Formula  Space group  System  Method  Remark  Result  lab value
trigonal Cd3Hg3S3Te2Se  P31m, No. 157  point defect Al_{Hg}, sublattice concentration 1/9  r2SCAN+D3(BJ)-ATM  -  computed largest spacing between adjacent energy levels near the Fermi level 0.203 eV; computed E_LUMO − E_HOMO 0.000 eV  -
barium monoferrite (BaFe2S4)  -  neutral point defect V_{Fe}, 28-atom supercell  PBE  -  net spin magnetic moment per cell 2 μ_B; maximum site-projected spin moment 2.580 μ_B  -
monoclinic ordered Sn0.25Ge0.75Te(010)  Cm, No. 8  t_film = 8.4 Å  PBEsol  -  surface energy 0.33 J/m2  -
rhombohedral ordered PbS0.5Se0.5(11-20)  R-3m, No. 166  t_film = 8.6 Å  PBEsol  -  ionization energy 4.64 eV  -
hexagonal molybdenum mononitride  P63/mmc, No. 194  neutral point defect V_{Mo} (site 1 of 2), 32-atom supercell  PBE  -  electronic density of states near the Fermi level (within about 0.4 eV) 0.388 states/eV per atom  -
CdIn2SeS3  P1  -  PBEsol  -  orientationally averaged effective hole mass (harmonic average) 0.347 m_0; enthalpy of mixing ΔH_mix from the I-4 end members CdIn2Se4 and CdIn2S4 1.278 meV/atom  -
hexagonal gadolinium oxide(0001)  P-3m1, No. 164  t_film = 5.8 Å  PBEsol  -  ionization energy 5.86 eV  -
rhombohedral Si3C  R3m, No. 160  -  r2SCAN  -  E_form 0.28 eV/atom  -
ordered GeTe0.5S0.5  -  2D sheet  LDA  -  ionization energy 4.39 eV  -
orthorhombic PdCu7  Pmmm, No. 47  point defect Cd_{Cu} (site 4 of 4), doped with 3.57% cadmium  LDA  -  electronic density of states near the Fermi level (within about 0.4 eV) 0.293 states/eV per atom  -
chalcopyrite MgSiAs2  I-42d  neutral Si-on-Mg antisite, 32-atom cell, from the pure elements  r2SCAN  -  formation energy 3.20 eV  -
monoclinic Sb2SeTe2(010)  C2/m, No. 12  t_film = 8.4 Å  PBEsol  -  surface energy 0.37 J/m2  -
η-AuSn4  Ccce, No. 68  -  r2SCAN  -  electronic density of states near the Fermi level (within about 0.2 eV) 0.383 states/eV per atom  -
K2NiF4-type Sr2FeO4(001)  -  t_film = 18.7 Å  PBE  -  average nearest-neighbor distance 2.104 Å; film thickness (nucleus to nucleus) 16.29 Å; minimum distance between any two atoms 1.905 Å  -
Ca3PCl3 perovskite  -  point defect C_{P}, sublattice concentration 1/4  MACE-MPA-0 (machine-learned potential)  -  substitutional energy 3.93 eV  -
W2ReS6  Cm  sheet, 1 layer  optB88-vdW  doubtful: the k-mesh, or the interpolation on it, may be too coarse  electronic density of states near the Fermi level (within about 0.2 eV) 0.550 states/eV per atom  -
antimony  -  (10-11)-cut slab, thickness ≈ 11 Å  PBEsol  doubtful: a label or description may not fit the structure that was computed  electronic density of states near the Fermi level (within about 0.2 eV) 0.145 states/eV per atom  -
monoclinic Co9Ag2Cu  Pm, No. 6  -  PBEsol  -  electronic density of states near the Fermi level (within about 0.4 eV) 0.964 states/eV per atom; degree of spin polarisation around E_F -60.99 %; maximum site-projected spin moment 1.680 μ_B  -
orthorhombic Ag2SO4  Fddd  (001) surface, 6.1 Å film  LDA  -  ionization energy 6.76 eV  -
orthorhombic TiNbGe4(110)  F222, No. 22  t_film = 8.6 Å  PBEsol  -  average nearest-neighbor distance 2.582 Å; film thickness (nucleus to nucleus) 7.728 Å; minimum distance between any two atoms 2.528 Å  -
α-LiBi(110)  -  t_film = 9.4 Å  LDA  doubtful: it includes the strain energy of another functional's geometry  surface energy 0.59 J/m2  -
trigonal MgZn2O3  P3m1, No. 156  point defect Cu_{Zn} (site 3 of 4), doped with 25% copper  r2SCANh  -  computed largest spacing between adjacent energy levels near the Fermi level 0.830 eV; computed E_LUMO − E_HOMO 0.000 eV  MgZn2O3 (alloy, P63mc): band gap 3.99 eV (film, optical transmission)
TiNiSi4  P4/mmm  (101) surface, 9.5 Å film  r2SCAN  -  electronic density of states near the Fermi level (within about 0.2 eV) 0.397 states/eV per atom  -
monoclinic Ti4CrMoN6  C2/m, No. 12  -  MACE-MPA-0 (machine-learned potential)  -  volume 9.4 Å3/atom  -
NbMoN2  P-6m2  -  PBE  -  electronic density of states near the Fermi level (within about 0.2 eV) 0.449 states/eV per atom; average v_F 3.957 10⁵ m/s  -
hexagonal-diamond germanium(10-10)  P63/mmc, No. 194  H-capped slab of thickness 3.5 Å  PBEsol  -  nucleus-to-nucleus film thickness excluding hydrogen atoms 1.075 Å; shortest distance between non-H atoms 2.430 Å  -
B20 ruthenium monosilicide  -  -  HSE06  doubtful: the step to a band edge, which was taken from another method's bands, may not hold here  computed smallest direct gap 0.739 eV  band gap 0.31 eV (activated resistivity)
tetragonal TiWPd2Si4  P4/mmm, No. 123  neutral point defect Ti_{Pd} (next to 2 Pd, 8 Si and 4 W), 32-atom supercell  PBEsol  -  mean outward NN displacement Δr around the defect -0.005 Å; maximum change in position of a host atom 0.188 Å  -
hexagonal CoCu(11-20)  P-6m2, No. 187  t_film = 12.3 Å  PBE  doubtful: it includes the strain energy of another functional's geometry  surface energy 1.96 J/m2  -
orthorhombic CoFe(010)  Cmmm, No. 65  t_film = 8.0 Å  PBEsol  -  work function 5.07 eV  -
monoclinic Cd2Hg3Se2Te3(010)  Cm, No. 8  t_film = 6.9 Å  PBE+D4  -  computed smallest direct gap 1.171 eV  -
Bi4ZnCdS8  I-4  -  PBE+D3(BJ)  doubtful  electron effective mass m* 0.24 m_0  -